- ZrNi$_{4}$P$_{2}$ (#136): DFT-PBE volume 12.3 Å³/atom
- Nb$_{5}$Ga$_{13}$ (#65): DFT-PBE net moment 0.00 μB/atom
- IrTeBr (#12): r2SCAN+rVV10 volume 25.9 Å³/atom
- ThMn2As2 (I4/mmm): DFT-r2SCAN computed band gap 0.00 eV
- EuIrGaSn (#38): DFT-r2SCAN energy of formation -0.66 eV/atom
- CsVCl3 (P63/mmc): DFT-r2SCAN volume 27.7 Å³/atom; vs experiment: volume 26.79 Å³/atom (diffraction)
- TiTaTc (#107): DFT-r2SCAN energy of formation -0.42 eV/atom
- Fe$_{2}$VO$_{4}$ (vanadium ferrite) (#65): r2SCAN+U density 4.72 g/cm³, energy above competing phases 119 meV/atom